Simulation summary

[PBE] Sr2RhO4 (I4/mmm): DOS within ~0.2 eV of EF = 0.500 states/eV per atom, spin polarization ratio near the Fermi energy = -24.99 %, maximum site-projected spin moment = 0.475 Bohr magnetons
[WC] WMoO6 (P21), +0.8% biaxial strain in the (001) plane: elastic strain energy = 0.849 meV/atom, mean biaxial stress (tension positive) = 1.207 GPa
[PBE] InS, two-dimensional (2D) nanosheet: calculated band-gap energy = 1.7 eV
[PBEsol] tetragonal ZrMoN2 (P4/mmm): atomic volume = 11 Å^3/atom
[SevenNet-0 (machine-learned potential)] trigonal YHfZr3AlN2 (P3m1): atomic volume = 18 Å^3/atom
[PET-MAD-S 1.6 (machine-learned potential)] rhombohedral Ti2NbTa2C5 (R3m), ε_biax = -1% in the (0001) plane: elastic strain energy = 3.064 meV/atom, mean biaxial stress (tension positive) = -4.559 GPa
[r2SCAN+D4] trigonal AlB3N4 (P3m1), ε_biax = -1% in the (11-20) plane: hole conductivity effective mass (directional harmonic mean) = 0.969 m_e
[PBEsol] tetragonal Pb2HfNbO6 (P4/mmm), ε_biax = +1.2% in the (110) plane: perpendicular strain ε⊥ along the (110) normal = -1.205 %
[PBE] TiMo3S6Se2, two-dimensional (2D) nanosheet (remark: doubtful): E_vac − E_CBM = 5.8 eV
[PBEsol] hexagonal Y2InGaS6 (P-6m2), at a pressure of 16 GPa: atomic volume = 20 Å^3/atom
[PBEsol] cubic BaSrNiAsO6 (F-43m), uniaxial strain ε = +2% along [001] (remark: doubtful): DOS within ~0.2 eV of EF = 0.411 states/eV per atom
[PBEsol] trigonal LiIn2H6 (P321): density ρ = 3.881 g/cm3, mean NN distance = 1.912 Å, length of lattice vector a = 4.930 Å, unit-cell parameter c = 4.932 Å, average In-site bond length (6 nearest neighbors) = 2.004 Å
[PBE] B20 NiSi (P213): DOS within ~0.2 eV of EF = 0.336 states/eV per atom
[LDA] orthorhombic In6P5As (Pmm2): calculated smallest direct gap = 0.303 eV
[SevenNet-0 (machine-learned potential)] β-Ge3N4, ε_biax = +0.5% in the (0001) plane: atomic volume = 13 Å^3/atom
[SevenNet-l3i5 (machine-learned potential)] cubic CaTiO3, at a pressure of 2.5 GPa: atomic volume = 12 Å^3/atom [expt.: CaTiO3 (Pnma) at ambient pressure: volume = 11.18 Å³/atom (diffraction)]
[GW (G0W0 from PBE)] cubic perovskite YAlO3: calculated band-gap energy = 4.6 eV
[LAK] tetragonal HfZrSi2O8 (I-4m2) (remark: doubtful: it includes the strain energy of another functional's geometry): E_f = -3.5 eV/atom
[MACE-MPA-0 (machine-learned potential)] CuPt-ordered InP0.5As0.5 (R3m), +2% biaxial strain in (0001), no Poisson relaxation: elastic strain energy = 9.597 meV/atom, mean biaxial stress (tension positive) = 2.611 GPa
[PBEsol] zinc blende InAs (F-43m), ε_biax = -1% in the (001) plane: elastic strain energy = 1.271 meV/atom, mean biaxial stress (tension positive) = -0.745 GPa
[PBEsol] monoclinic BaNi2As2 (C2/m), ε_biax = +2.4% in the (001) plane: DOS within ~0.2 eV of EF = 0.710 states/eV per atom, elastic strain energy = 7.802 meV/atom, mean biaxial stress (tension positive) = 2.946 GPa
[rev-vdW-DF2] trigonal ordered W0.5Mo0.5Te2 (P-3m1), ε_biax = +0.75% in the (0001) plane: length of lattice vector a = 3.561 Å, unit-cell parameter c = 28.07 Å, density ρ = 8.512 g/cm3, mean NN distance = 2.739 Å, shortest bond length from Te to its first coordination sphere = 2.736 Å, first-shell Te bond distance (max.) = 2.741 Å
[PBE] IrFe (R-3m): total magnetic moment per atom = 0.0 μ_B/atom
[WC] Hf3NbO8 (Amm2), +0.75% biaxial strain in the (001) plane: atomic volume = 11 Å^3/atom
[HSE06@PBE] trigonal Al4TeSe2S (P3m1), at the lattice parameters of Ga4TeSe2S: calculated band-gap energy = 1.4 eV
[PBEsol] rhombohedral AgNO3 (R3c), uniaxial strain ε = -1% along [0001]: length of lattice vector a = 5.109 Å, unit-cell parameter c = 16.79 Å, density ρ = 4.460 g/cm3, mean NN distance = 1.491 Å, shortest bond length from N to its first coordination sphere = 1.263 Å, first-shell N bond distance (max.) = 1.263 Å [expt.: unstrained AgNO3 (R3c): a = 5.16, c = 16.58 Å (diffraction structure determination); unstrained AgNO3 (orthorhombic, Pbca): density = 4.35 g/cm³]
[PET-OMat-S (machine-learned potential)] RuPtPd2Si4 (Pm): atomic volume = 15 Å^3/atom
[SevenNet-l3i5 (machine-learned potential)] monoclinic RbSrFe4As4 (C2/m) (remark: without LO-TO splitting): highest phonon wavenumber at q = 0 (without LO–TO splitting) = 277 cm-1
[PBEsol] MgZn4O5 (P3m1): calculated smallest direct gap = 0.882 eV [expt.: Zn0.8Mg0.2O (alloy, Fm-3m): smallest direct gap = 4.73 eV (film, abstract says band gap)]
[r2SCAN] fluorite-type GeO2 (remark: doubtful: so small a gap may close between the k-points): calculated band-gap energy = 0.0 eV [expt.: GeO2 (rutile, P42/mnm): band gap = 4.68 eV]
[EAM (force field)] FeNi3 (Cmmm): atomic volume = 11 Å^3/atom [expt.: FeNi3 (Pm-3m): volume = 11.14 Å³/atom (diffraction)]
[HSE06] orthorhombic Pb2TiSnO6 (Pmm2): calculated smallest direct gap = 3.095 eV